DFT results

| Formula | Space group | System | Theory | Remark | Result | measured |
|---|---|---|---|---|---|---|
| PtCu₃ | Pm3̄m, No. 221 | (111) facet, 8.5 Å film | PBE | - | calculated band gap 0.00 eV | bulk PtCu3 (ordered L1_2, Pm-3m): band gap = 0 eV (metallic, no gap) |
| PtCuAl2 | P4/mmm | - | PET-OMat-S (machine-learned potential) | - | bulk modulus 151 GPa | - |
| TaNbN2 | P-6m2 | V substituting for Ta, 1 in 9 | r2SCAN | - | substitution energy 0.09 eV | - |
| 3R-molybdenum disulfide | - | nanosheet, 5 layers | HSE06@PBE | doubtful | electron affinity 3.85 eV | MoS2 (P63/mmc): electron affinity = 4 eV |
| Na2TaNbO6 | R3 | - | PBEsol | doubtful | hole mass (harmonic mean over directions) 4.726 m_e | - |
| β-gallium selenide | - | nanosheet, 3 layers | LDA | - | ionization energy 5.48 eV | GaSe (phase not stated): ionisation energy = 5.4 eV |
| fcc copper | - | substitutional silicon dopant, 1 in 27 | PBEsol | doubtful | substitution energy -0.44 eV | - |
| Sn₂Ge₂TeSe₃ | - | nanosheet | RPBE | doubtful | electron affinity 3.27 eV | - |
| In₄Au | C2/m, No. 12 | - | PBEsol | - | volume 23.8 Å³ per atom | - |
| CaGeSi | R3m, No. 160 | (112̄0) facet, 9.8 Å film | r2SCAN | - | ionization energy 3.25 eV | - |
| Ti₂Zr₃Si₃ | P6₃/mcm, No. 193 | substitutional hafnium impurity at the zirconium site, 1 in 12 | PBE | - | substitution energy 0.10 eV | - |
| bcc niobium | - | (111) facet, 17.9 Å film | PBEsol | - | mean distance to the nearest neighbour 2.740 Å; distance between the film's outermost nuclei 16.30 Å; shortest distance between two atoms 2.552 Å | - |
| TiCa₂GeN₄ | I4̄, No. 82 | - | SevenNet-l3i5 (machine-learned potential) | - | formation energy -1.00 eV per atom | - |
| Pt₂GeSi | Pmn2₁, No. 31 | - | PBE | - | volume 16.2 Å³ per atom | - |
| CdO | Fm-3m | (001) surface, 14.1 Å film | r2SCAN | - | ionization energy 4.98 eV | - |
| GaInPSb | Pmm2, No. 25 | substitutional hafnium impurity at the indium site, 12.5% Hf | PBE | - | lattice constant a 4.270 Å; lattice constant b 4.309 Å; lattice constant c 6.132 Å; mean distance from the doped site to its 4 nearest neighbours 2.665 Å; change in volume per atom 0.353 % | - |
| WHf₃O₈ | P4̄m2, No. 115 | - | r²SCAN+D3(BJ) | - | density of states within about 0.4 eV of the Fermi level 0.299 states/eV per atom | - |
| SnCaRb₂Cl₆ | R3, No. 146 | neutral chlorine-site vacancy (site 1 of 2), 30-atom cell | PBEsol | - | net spin moment of the cell 1 μB; largest spin moment on one atom 0.323 μB | - |
| HfTeS₂ | P2₁/m, No. 11 | nanosheet, 1 layer | PBE | doubtful | density of states within about 0.2 eV of the Fermi level 0.119 states/eV per atom | - |
| Pb₂La₃Ca₃ | R3̄m, No. 166 | neutral lead-site vacancy (site 2 of 2), 32-atom cell, from the pure elements | PBE | doubtful: it includes the strain energy of another functional's geometry | formation energy 3.03 eV | - |
| Zn₂BeS₃ | P3m1, No. 156 | neutral beryllium interstitial, 24-atom cell | r2SCAN | - | largest shift of a host atom 1.083 Å | - |
| hexagonal lanthanum chloride | P6₃/m, No. 176 | - | PBE | doubtful: it includes the strain energy of another functional's geometry | formation energy -2.46 eV per atom | formation enthalpy = -1120 kJ/mol (293 K) |
| Ba₂Ag₂PBi | P6̄m2, No. 187 | (112̄0) facet, 7.1 Å film | r²SCAN+D3(BJ) | doubtful: it includes the strain energy of another functional's geometry | surface energy 0.86 J/m² | - |
| HfZrSi₂O₈ | Cmmm, No. 65 | - | PBE | - | volume 10.5 Å³ per atom | - |
| BiSb₃Te₆ | Pm, No. 6 | nanosheet, 2 layers | HSEsol | - | calculated band gap 0.63 eV | bulk BiSb3Te6 (alloy, R-3m): band gap = 0.17 eV (FTIR absorption edge) |
| zirconium carbosulfide MAX phase | - | neutral sulfur-site vacancy, 32-atom cell, from the pure elements | LAK | doubtful: it includes the strain energy of another functional's geometry | formation energy 4.22 eV | - |
| SnGe₂SiO₈ | C2, No. 5 | - | PBE | - | hole mass (harmonic mean over directions) 3.685 m_e; energy of mixing from Ge3SiO8 and Sn3SiO8 in the C2 structure -2.267 meV/atom | - |
| B₃Al₂As₅ | C2, No. 5 | (100) facet, 4.1 Å film | r2SCAN | - | mean distance to the nearest neighbour 2.086 Å; distance between the film's outermost nuclei 2.972 Å; shortest distance between two atoms 2.011 Å | - |
| NbZrN₂ | P3m1, No. 156 | neutral zirconium-on-niobium antisite defect, 36-atom cell, from the pure elements | PET-OMat-S (machine-learned potential) | - | formation energy -1.38 eV | - |
| MoWO₆ | Pmc2₁, No. 26 | nanosheet, 2 layers | rev-vdW-DF2 | - | cleavage energy 0.32 J/m² | - |
| wurtzite mercury sulfide | - | (101̄0) facet, 10.8 Å film | PBEsol | - | electron affinity 5.08 eV | - |
| CrFeCoZn | F-43m | - | LDA | - | magnetic moment 1.62 μB per atom | - |